- calcite-type iron borate: r²SCANh maximum atomic magnetic moment μ_max 4.05 Bohr magnetons, magnetization 0.00 T, E(lowest non-FM order) − E(FM) -118 meV per magnetic atom; vs expt.: ordered moment = 4.7 μB (for Fe, 77 K), saturation magnetisation = 0.0115 T (300 K, weak net magnetisation of antiferromagnet)
- monoclinic magnesium aluminate (#14): DFT (r2SCAN) volume 11.7 Å^3/atom; vs expt.: MgAl2O4 (Fd-3m): volume = 9.42 Å³/atom (diffraction)
- tetragonal Ag16PbMg7O32 (#82), nonmagnetic calculation: DFT (r2SCAN) E_form -0.81 eV per atom
- Fe3PtN (Pm-3m), (310) surface: DFT (r2SCAN) E_vac − E_F 4.24 eV
- tetragonal Co8Ni23Ag (#123): DFT (r2SCAN) net magnetization 1.02 μB per atom
- monoclinic Cd2ZnTe3 (#9), neutral zinc vacancy (VZn), under zinc-rich conditions: DFT (r2SCAN) formation energy 2.67 eV
- monoclinic Y15VO16(O2)8 (#8): DFT (r2SCAN) E_form -3.14 eV per atom
- MgGeAs2 (I-42d), gap: HSE06, wavelength: 589, thickness: 500: r²SCAN with independent particles and HSE06's gap, where absorption reaches 1 per μm absorption onset (α = 1 μm⁻¹) 1.72 eV